Simulation summary

1. Na2Ca2Ta3O10 (space group I4/mmm): r2SCAN+rVV10 density 6.27 g/cc, E<sub>hull</sub> (compound itself excluded from the hull) 78 meV/atom, E<sub>coh</sub> 6.55 eV/atom, Fermi-level density of states 0.09 per eV per atom
2. pyrite-type PdAs<sub>2</sub>: PBEsol λ<sub>ep</sub>⟨(ħω)²⟩ 50 meV², Allen–Dynes logarithmic average frequency 16.8 meV
3. NaYGa4 (space group P-6m2): r2SCAN density 5.49 g/cc, E<sub>coh</sub> 3.25 eV/atom, Fermi-level density of states 0.07 per eV per atom
4. BaAgBi (space group P63/mmc): r2SCAN+rVV10 formation energy per atom -0.8 eV/atom
5. double perovskite LiSr<sub>2</sub>ReO<sub>6</sub> (space group I4/m): r2SCAN (remark: without LO-TO splitting) highest phonon wavenumber at q = 0 (without LO–TO splitting) 836 cm⁻¹
6. Tl<sub>3</sub>SeI (space group Cmcm): r2SCAN+rVV10 density 7.63 g/cc, E<sub>hull</sub> (compound itself excluded from the hull) 82 meV/atom, E<sub>coh</sub> 2.72 eV/atom
7. CsRhSb (space group P4/nmm): optB88-vdW formation energy per atom -0.4 eV/atom
8. V5NiGe2 (space group I4/mcm): r2SCAN average volume per atom 13 Å³/atom
9. SnWO<sub>4</sub> (space group I4<sub>1</sub>/a): r2SCAN+rVV10 magnetic moment 0.0 Bohr magnetons per atom
10. SnS2 (space group P63/mmc): r2SCAN+rVV10 average volume per atom 26 Å³/atom
11. ZrTaN<sub>3</sub> (space group R3c): r2SCAN average volume per atom 12 Å³/atom
12. Cd<sub>2</sub>Pb<sub>3</sub> (space group I4/mmm): r2SCAN average volume per atom 28 Å³/atom
13. BaHSI (space group P6<sub>3</sub>mc): r2SCAN+rVV10, for one domain at 0 K abs(d<sub>33</sub>) 8.9 pC/N
14. YVO<sub>4</sub> (space group I4<sub>1</sub>/amd): r2SCAN (remark: without LO-TO splitting) highest phonon wavenumber at q = 0 (without LO–TO splitting) 914 cm⁻¹ [measured: highest zone-centre phonon = 892 cm⁻¹ (Raman scattering)]
15. Cs<sub>2</sub>TaO<sub>3</sub>F (space group I4mm): HSE06 theoretical VBM–CBM gap 3.7 eV
16. TlC2O2 (space group Fmmm): r2SCAN, of the electrons alone birefringence magnitude 0.387, index of refraction 1.955